Benchmark for PuRu (Pm-3m)

Volume. Calculations give 19.23 Å³/atom with PET-OMat-S (machine-learned potential). Experiment gives 19.03 Å³/atom (diffraction).